Calculated properties

CdHg2ZnTe4 (space group Amm2); MACE-MPA-0 (machine-learned potential); B0: 36 GPa
trigonal lithium niobate, under biaxial strain of +0.5% in the (11-20) plane; evGW@r²SCAN; theoretical electronic band gap: 5.96 eV [observed: unstrained LiNbO3 (R3c): band gap = 4.0 eV (approximate)]
rhombohedral CsTl₂InCl₆ (space group No. 146), using the CsK₂InCl₆ cell parameters; B3PW91; theoretical electronic band gap: 4.86 eV
trigonal BaMgSbH (space group No. 156); mBEEF; effective mass of electrons: 0.39 m_0
rhombohedral HgGa₄Sb₄Te (space group No. 160); PBEsol; elastic tensor component C44: 23.35 GPa; Poisson's ratio from the Hill-averaged bulk and shear moduli: 0.275; polycrystalline longitudinal elastic wave velocity vl: 3.697 km s⁻¹; polycrystalline transverse sound velocity: 2.061 km s⁻¹; Debye temperature from elastic constants: 220.8 K
wurtzite zinc oxide, under biaxial strain of -2.4% in the (10-10) plane; MACE-MPA-0 (machine-learned potential); strain energy: 7.929 meV/atom; average in-plane stress (σxx + σyy)/2 (tensile > 0): -4.216 GPa
CrFeCoSn (space group F-43m); MS2; theoretical electronic band gap: 0.00 eV
In4AlN5 (space group R3m), -4.5% uniaxial strain along [1-100], other dimensions held; HSE06; theoretical electronic band gap: 0.97 eV
Cs2H2FCl3 (space group Fmm2), +2.4% uniaxial strain along [100], other dimensions held; r2SCAN; average electronic part of the relative permittivity: 2.265; isotropically averaged refractive index n(λ → ∞): 1.505
trigonal RbGeSbBr₆ (space group No. 149), +2% axial strain in the [0001] direction; HSE06; theoretical electronic band gap: 3.44 eV
MnFeSi4 (space group P4/mmm); r2SCAN; magnetization M: 0.15 μB per atom
YWO4 (space group Cmmm), -3% biaxial strain in the (001) plane, other dimensions held; PBEsol (remark: without LO-TO splitting); ω_max(Γ): 869 cm⁻¹
TaPd2 (space group Immm), +2.4% biaxial strain in the (001) plane; optPBE-vdW; ⟨vF⟩: 4.809 10⁵ m/s; strain energy: 19.04 meV/atom; average in-plane stress (σxx + σyy)/2 (tensile > 0): 7.769 GPa
orthorhombic Mg₄HgSe₂Te₃ (space group No. 44); HSE06; atomic volume: 30.9 Å³/atom
CsMgSb (space group P4/nmm); LDA; effective mass of electrons: 0.25 m_0
CdY2Ag (space group P4/mmm); LDA; DOS within ~0.2 eV of EF: 1.021 states/eV per atom; ⟨vF⟩: 2.728 10⁵ m/s
cubic palladium (Pd) (space group No. 225), under biaxial strain of -0.8% in the (110) plane; r2SCAN; atomic volume: 14.8 Å³/atom [observed: unstrained Pd (Fm-3m): volume = 14.71 Å³/atom (diffraction)]
orthorhombic lead diselenide (PbSe₂) (space group No. 58); LDA; theoretical smallest direct gap: 0.304 eV
tetragonal AuZn₄ (space group No. 139); PBEsol (remark: without LO-TO splitting); ω_max(Γ): 192 cm⁻¹
trigonal HfNbN₂ (space group No. 164); r2SCAN; formation energy from the elements: -1.56 eV/atom
Sc4Se3S (space group Pm-3m); HSE06; theoretical electronic band gap: 0.00 eV
Y2SeS2 (space group C2/m); PET-OMat-S (machine-learned potential); atomic volume: 27.0 Å³/atom
rhombohedral KRbCdSnCl₆ (space group No. 146); PET-MAD-S 1.6 (machine-learned potential); atomic volume: 30.0 Å³/atom
Hg3SSeTe (space group Imm2); rev-vdW-DF2; atomic volume: 31.2 Å³/atom
tetragonal Ag₂ZnGeSe₄ (space group No. 121); GW (G0W0@r²SCAN); theoretical electronic band gap: 0.77 eV
monoclinic Cd₃AsClI₂ (space group No. 6); rSCAN (remark: doubtful: it includes the strain energy of another functional's geometry); formation energy from the elements: -0.71 eV/atom
tetragonal MgBeGe₂As₄ (space group No. 82); SOGGA11; formation energy from the elements: -0.19 eV/atom
TaMo2Pt (space group Ama2); PBEsol; B0: 269 GPa
monoclinic V₄C₂AsP₃ (space group No. 6); rVV10; atomic volume: 12.5 Å³/atom
trigonal Mg₆TeS₅ (space group No. 157); r2SCAN; formation energy from the elements: -1.54 eV/atom
bcc molybdenum, -1.5% axial strain in the [001] direction; r2SCAN; atomic volume: 15.5 Å³/atom [observed: unstrained Mo (Im-3m): volume = 15.58 Å³/atom (diffraction)]
orthorhombic HfZr₂In₉ (space group No. 69); r2SCAN; formation energy from the elements: -0.28 eV/atom